Computed values

Crystal & Space group & Functional & Result & measured \\
\hline
ilmenite-type zinc metasilicate & #148 & DFT (r2SCAN) & shear modulus 77 GPa; Young's modulus E 206 GPa & - \\
cubic zirconium vanadate & #205 & r2SCAN+U & K$_0$ 76 GPa & bulk modulus = 17 GPa (high-pressure synchrotron X-ray powder diffraction) \\